Q: What does optPBE-vdW give for the (11-20) surface of Pt3Cu (R-3m) (6.8 Å film) (remark: doubtful: it includes the strain energy of another functional's geometry)?
A: The E_surf is 2.02 J/m2.

Task: estimate the LDA result for the (101) surface of FeSi2 (P4/mmm) (11.9 Å film).
Answer: N(E) within ~0.2 eV of E_F 0.388 states/eV per atom

Q: What does r²SCAN give for a Si atom occupying a Ga lattice site in GaCrF4 (C2/c) (sublattice concentration 1/6)?
A: The computed widest band gap in the vicinity of the Fermi level is 0.936 eV and the computed energy of the lowest unoccupied state relative to the highest occupied state is 0.110 eV.

Q: What does PET-MAD-S 1.6 (machine-learned potential) give for a (100) slab of Nb2Zr3N5 (C2/m) (13.8 Å thick layer)?
A: The E_surf is 2.47 J/m2.

Q: What does PET-OMAD-S (machine-learned potential) give for Hf3GeCN (P-3m1)?
A: The E_form is -1.22 eV/atom.

Task: estimate the r²SCAN result for a (010) slab of InZnBa (C2/m) (10.0 Å thick layer).
Answer: computed E_gap 0.00 eV

Q: What does HSE06 give for MoYN3 (P21/m)?
A: The lattice parameter a is 5.543 Å, the b-axis length is 3.654 Å, the length of lattice vector c is 7.976 Å, the theoretical density is 4.955 g cm⁻³, the average nearest-neighbor distance is 1.929 Å and the conventional-cell β is 109.8 degrees.

Task: estimate the HSE06 result for Ag2CaSrO4 (P-1).
Answer: harmonic average of the effective mass of holes over crystal directions 0.782 m₀ and mixing energy relative to SrAgO2 and CaAgO2 in the C2/m structure 3.091 meV per atom

Task: estimate the HISS result for Cu3Ru4LaO12 (Im-3).
Answer: N(E) within ~0.4 eV of E_F 0.322 states/eV per atom

Measurements on CsPbBr3 (Pnma) find a hole mass of 0.24 m_e (single crystal, angle-resolved photoelectron spectroscopy).
Task: estimate the r²SCAN result for orthorhombic CsPbBr3 (Pnma).
Answer: harmonic average of the effective mass of holes over crystal directions 1.573 m₀

Q: What does BEEF-vdW give for a Ta atom occupying a W lattice site in ordered W0.5Mo0.5Pd2 (P4/mmm) (sublattice concentration 1/9)?
A: The N(E) within ~0.4 eV of E_F is 0.755 states/eV per atom.

Task: estimate the HSE06 result for a (001) slab of AuPd2Zr2 (Cmcm) (9.7 Å thick layer).
Answer: N(E) within ~0.2 eV of E_F 0.543 states/eV per atom

Q: What does LDA give for CuIr2Mg3 (Cmmm)?
A: The computed E_gap is 0.00 eV.

Q: What does optB88-vdW give for a neutral S vacancy in Ti4SiC2S (P-6m2) (32-atom supercell, referenced to the pure elements) (remark: doubtful: it includes the strain energy of another functional's geometry)?
A: The E_f is 3.85 eV.

Task: estimate the rMS-RPBEl result for a neutral Se vacancy (next to 2 Hf and 1 Zr) in HfZrSe3Te (C2/m) (36-atom cell) (remark: doubtful: the moment doesn't fit the electron count, so bands are partly filled on this k-mesh).
Answer: total magnetic moment per cell 0.536 Bohr magnetons and largest single-site spin moment (m_max) 0.047 Bohr magnetons

Task: estimate the r²SCAN result for a F atom occupying an O lattice site in ZrCaO3 (R-3) (sublattice concentration 1/18).
Answer: computed widest band gap in the vicinity of the Fermi level 4.743 eV and computed energy of the lowest unoccupied state relative to the highest occupied state 0.000 eV

Q: What does PBEsol give for a (11-20) slab of TiTa3C4 (R-3m) (6.2 Å thick layer)?
A: The E_surf is 3.76 J/m2.

When B3Si (Imma) is measured, the band gap is 2.0 eV (diffuse reflectance).
Task: estimate the PBEsol result for B3Si (Imma).
Answer: computed widest band gap in the vicinity of the Fermi level 1.326 eV and computed energy of the lowest unoccupied state relative to the highest occupied state 1.326 eV

Q: What does PBEsol give for the (11-20) surface of Pb4CdSTe4 (R-3m) (4.4 Å film)?
A: The conduction band minimum below the vacuum level is 3.65 eV.

Q: What does PBEsol give for CuKCs4O2Te (P4/mmm)?
A: The average volume per atom is 34.9 Å³/atom.

Task: estimate the vdW-DF2 result for Ta substituting for Cr in C15 NbCr2 (Fd-3m) (1 in 16).
Answer: energy of substitution 0.35 eV

Task: estimate the r2SCAN+SOC result for SnGe3 (Pmm2).
Answer: N(E) within ~0.2 eV of E_F 0.032 states/eV per atom

Task: estimate the N12 result for Al5CoRu4 (P4/mmm).
Answer: E_form -0.66 eV/atom

Q: What does HSE06 give for the (100) surface of BaAuAl2Ge (I4mm) (6.6 Å film)?
A: The electron work function is 3.47 eV.

Task: estimate the SevenNet-0 (machine-learned potential) result for a (10-10) slab of Zn2Ag3Sc (P63/mmc) (7.7 Å thick layer).
Answer: E_surf 1.04 J/m2

Task: estimate the PET-OMat-S+D3(BJ) (machine-learned potential) result for a (100) slab of NiTiHfSi2 (I-4m2) (3.8 Å thick layer).
Answer: E_surf 2.23 J/m2

Task: estimate the rVV10 result for IrSnS4 (P2/m) (remark: without LO-TO splitting).
Answer: maximum zone-center phonon frequency (no LO-TO splitting) 336 cm⁻¹

Task: estimate the PBEsol result for a Li atom occupying a Ga lattice site in GaCu3Mg2 (P63/mmc) (sublattice concentration 1/6).
Answer: N(E) within ~0.4 eV of E_F 0.298 states/eV per atom

Q: What does PET-MAD-S 1.6 (machine-learned potential) give for a (100) slab of Zn5Zr2Sc (I4/mmm) (4.4 Å thick layer)?
A: The E_surf is 1.56 J/m2.

Q: What does PBEsol give for a (110) slab of Ga2Cu4LaCa2 (C2/m) (7.8 Å thick layer)?
A: The electron work function is 3.24 eV.

Q: What does HSE06 give for the (110) surface of V2MoFe (Fm-3m) (4.1 Å film)?
A: The computed E_gap is 0.00 eV.

Q: What does PBEsol give for a P atom occupying a Se lattice site (next to 3 Cu and 1 Ta) in NbTaCu6Se8 (I-4m2) (sublattice concentration 1/16)?
A: The energy of substitution is 1.41 eV.